Simulation summary

Q: What does r2SCAN+rVV10 give for MgS6SeZn6 in R3m?
A: The electron band mass is 0.19 m_e.

Task: estimate the PET-OMat-S (machine-learned potential) result for BaCuSn in Imm2.
Answer: isotropic shear modulus μ (Hill approximation) 23.38 GPa, modulus of elasticity (Hill average) 57.91 GPa, Poisson's ratio (Hill) 0.238, longitudinal wave velocity of the polycrystalline aggregate 3.311 km s⁻¹, aggregate shear-wave velocity VS 1.941 km s⁻¹ and Debye temperature from elastic constants 209.7 K

Q: What does DFT-LDA give for β-cristobalite silicon dioxide in I-42d (under biaxial strain of -0.8% in the (001) plane)?
A: The E_strained − E_unstrained is 0.253 meV/atom and the average in-plane normal stress (+ tensile, − compressive) is -0.291 GPa.

Task: estimate the GGA-PBEsol result for As3BIn4Sb2 in R3m.
Answer: lowest q = 0 optical phonon frequency ν_opt (minus sign if imaginary) 25.05 cm⁻¹

Task: estimate the GGA-PBEsol result for MgRh3In2 in P-3m1 (remark: without LO-TO splitting).
Answer: highest Γ-point phonon frequency 281 cm⁻¹

Q: What does rVV10 give for CuHf4Sc in P4/mmm?
A: The average DOS within approximately ±0.2 eV of the Fermi level is 1.234 states/eV per atom.

Task: estimate the GGA-PBEsol result for Ag3CuCl4 in I-42m (+3.6% biaxial strain in the (100) plane).
Answer: atomic volume 23.5 Å³ per atom

Task: estimate the HSE06 hybrid DFT result for Cu2NiSn2 in P-6m2.
Answer: theoretical bandgap energy 0.00 eV

Task: estimate the HSE06 hybrid DFT result for BaCdPt2O6 in Amm2.
Answer: theoretical lowest direct bandgap 2.478 eV

Task: estimate the GGA-PBEsol result for B2 MnZn.
Answer: average DOS within approximately ±0.2 eV of the Fermi level 0.563 states/eV per atom, Fermi velocity averaged over the Fermi surface 2.927 10⁵ m/s, degree of spin polarisation around EF -50.23 % and maximum local spin moment 2.790 Bohr magnetons
In experiments on Mn0.50Zn0.50 (alloy, β1, CsCl type, Pm-3m), the ordered moment is 3.4 μB (for Mn, canted, total Mn moment, neutron diffraction).

Task: estimate the GGA-PBEsol result for AuCu in P-6m2.
Answer: compression modulus 170 GPa
In experiments on AuCu (alloy, Fm-3m), the bulk modulus is 163 GPa ((C11+2C12)/3 from measured elastic constants).

Task: estimate the PET-MAD-S 1.6 (machine-learned potential) result for CuInSn in P42/mmc.
Answer: c44 18.12 GPa, Poisson's ratio (Hill) 0.345, longitudinal wave velocity of the polycrystalline aggregate 3.449 km s⁻¹, aggregate shear-wave velocity VS 1.678 km s⁻¹ and Debye temperature from elastic constants 201.9 K

Task: estimate the GGA-PBEsol result for Bi3Cd4Cs in P4/mmm.
Answer: atomic volume 32.4 Å³ per atom

Q: What does r2SCAN meta-GGA give for CuLi5O4 in C2/m ((100) biaxial strain, ε∥ = -1.5%, ε⊥ = 0)?
A: The lowest q = 0 optical phonon frequency ν_opt (minus sign if imaginary) is 252.9 cm⁻¹.

Task: estimate the GGA-PBEsol result for Ba4Cl4ISb in Cm.
Answer: isotropic shear modulus μ (Hill approximation) 8.93 GPa, modulus of elasticity (Hill average) 24.01 GPa, maximum zone-centre phonon frequency ω_max of the modelled cell 187.6 cm⁻¹, Poisson's ratio (Hill) 0.344, longitudinal wave velocity of the polycrystalline aggregate 2.986 km s⁻¹ and aggregate shear-wave velocity VS 1.456 km s⁻¹

Task: estimate the RPA@PBEsol result for Cr3N4Ti in Pm-3m (remark: not the ground state; doubtful: it includes the strain energy of another functional's geometry).
Answer: formation energy per atom -0.77 eV/atom

Task: estimate the r2SCAN meta-GGA result for PbV2O6 in P-31m.
Answer: atomic volume 12.6 Å³ per atom

Q: What does BLYP give for Ba2Cl2MgTe2 in I4/mmm?
A: The theoretical lowest direct bandgap is 1.692 eV.

Q: What does GGA-PBEsol give for Ga2MoSc2V in P-4m2 (remark: doubtful)?
A: The magnetic moment per atom is 0.06 μ_B/atom.

Task: estimate the PBEsol+DMFT result for C15 Co2Ta.
Answer: long-time d-shell moment in the paramagnet (maximum over sites) 0.273 Bohr magnetons, highest instantaneous on-site magnetic moment of the d electrons 1.499 Bohr magnetons and quasiparticle mass enhancement factor m*/mb 1.411

Q: What does BEEF-vdW give for VPtGa in P-62m?
A: The average DOS within approximately ±0.2 eV of the Fermi level is 0.988 states/eV per atom, the degree of spin polarisation around EF is 33.11 % and the maximum local spin moment is 0.607 Bohr magnetons.

Task: estimate the HSE06 hybrid DFT result for Al4As4BiGa in I-4m2.
Answer: theoretical bandgap energy 1.14 eV

Q: What does r2SCAN meta-GGA give for molybdenum mononitride (MoN) in R3m?
A: The atomic volume is 10.0 Å³ per atom.
In the lab, MoN (P63mc) shows a volume of 10.01 Å³/atom (diffraction).

Task: estimate the MACE-MPA-0 (machine-learned potential) result for LuOsSi3 in I4mm (on the lattice of LaOsSi3).
Answer: lowest q = 0 optical phonon frequency ν_opt (minus sign if imaginary) 56.35 cm⁻¹

Task: estimate the r2SCAN+D3(BJ)-ATM result for ClF3PdRb2 in Amm2.
Answer: atomic volume 21.9 Å³ per atom

Q: What does GGA-PBEsol give for Br6CsGeSb in P312?
A: The compression modulus is 12 GPa.

Q: What does TASK give for MgHgS2 in R3m?
A: The theoretical bandgap energy is 1.93 eV.

Q: What does r2SCAN meta-GGA give for BaCdSnO4 in Pmc21?
A: The relative permittivity εr (electronic contribution, averaged over directions) is 4.093 and the direction-averaged n(0) is 2.023.

Q: What does HSE06 hybrid DFT give for Al2BInN4 in P-42m (ε_[001] = +3.6%, uniaxial)?
A: The theoretical bandgap energy is 3.41 eV.

Q: What does r2SCAN meta-GGA give for ErPtBi in F-43m (+1% biaxial strain in the (001) plane) (remark: doubtful: the differences between the cells may be largely numerical noise or rounding)?
A: The average DOS within approximately ±0.2 eV of the Fermi level is 2.249 states/eV per atom, the Fermi velocity averaged over the Fermi surface is 0.385 10⁵ m/s and the degree of spin polarisation around EF is -96.04 %.

Q: What does PET-MAD-S 1.6 (machine-learned potential) give for BeHg2SSe2 in P3m1?
A: The lowest q = 0 optical phonon frequency ν_opt (minus sign if imaginary) is 11.48 cm⁻¹.

Q: What does GGA-PBEsol give for C2MoSi2Ti3 in Pmm2?
A: The average DOS within approximately ±0.2 eV of the Fermi level is 0.528 states/eV per atom.